DFT results

InGa3O6 (space group R3) by HSE06@PBE => calculated maximum bandgap in the neighbourhood of the Fermi energy 3.763 eV, calculated electronic gap between occupied and empty levels 3.763 eV; vs experiment: (In0.25Ga0.75)2O3 (alloy): band gap 4.55 eV (film)
Pt3Pd2Ni3Si4 (space group Pm, no. 6), Ge_Si (next to 2 Ni, 1 Pd and 4 Pt), 1 out of 8 by PBE => density of states N(E) averaged over approximately EF ± 0.4 eV 0.222 states/eV per atom
CuCrBr4 (space group P2/m, no. 10) by rVV10 => V/N 24.8 Å³/atom
BiSb3Te6 (space group Pm, no. 6), 2D sheet, 1L by r2SCAN+D4 => calculated energy band gap 1.04 eV; vs experiment: bulk BiSb3Te6 (alloy, R-3m): band gap 0.17 eV (FTIR absorption edge)
Ti3SeS2 (space group Cm) by PET-MAD-S 1.6 (machine-learned potential) => bulk modulus B 119 GPa
C15 SrPd2, neutral Va_Pd, calculated in a cell of 24 atoms by PBE => average outward relaxation of the first-neighbor shell around the defect 0.008 Å, greatest distance moved by any host atom 0.030 Å
L12 Ag3In, Pb_Ag, 1 out of 24 by r2SCAN (remark: doubtful) => substitutional energy 0.65 eV
MgSiAs2O8 (space group Amm2, no. 38), neutral H_i, calculated in a cell of 24 atoms by r2SCAN+D3(BJ) => net spin magnetisation per cell 1 μ_B, maximum local spin moment 0.225 μ_B
GeSi15 (space group Cm, no. 8) by r2SCAN => a 17.64 Å, b 3.858 Å, unit cell dimension c 12.73 Å
WMoTe4 (space group Pmmn), sheet, 2 layers by LDA => cleavage energy Ecl 0.33 J m-2
α-MoO3 (space group Pnma), sheet, 2 layers by LDA => calculated Eg (direct) 2.650 eV; vs experiment: MoO3 (orthorhombic alpha-MoO3, Pnma): smallest direct gap 3.2 eV (nanostructure, diffuse reflectance spectroscopy)
RhPt(110) surface (space group P4/mmm, no. 123), thickness t = 9.6 Å by PBEsol => surface formation energy 2.49 J m-2
L12 PdNi3(111) surface, thickness t = 6.3 Å by AM05 => electron work function 4.86 eV
TiMo3N4 (space group P-6m2, no. 187), neutral Va_Mo (site 1 of 2), biaxially strained by +1.5% in the (0001) plane, cell of 32 atoms by PBE => density of states N(E) averaged over approximately EF ± 0.4 eV 0.491 states/eV per atom
HfTiSiGeO8 (space group I-4m2, no. 119) by HSEsol => calculated energy band gap 4.21 eV
Mn3Fe2RuAs3 (space group Amm2, no. 38) by SevenNet-l3i5 (machine-learned potential) => bulk modulus B 169 GPa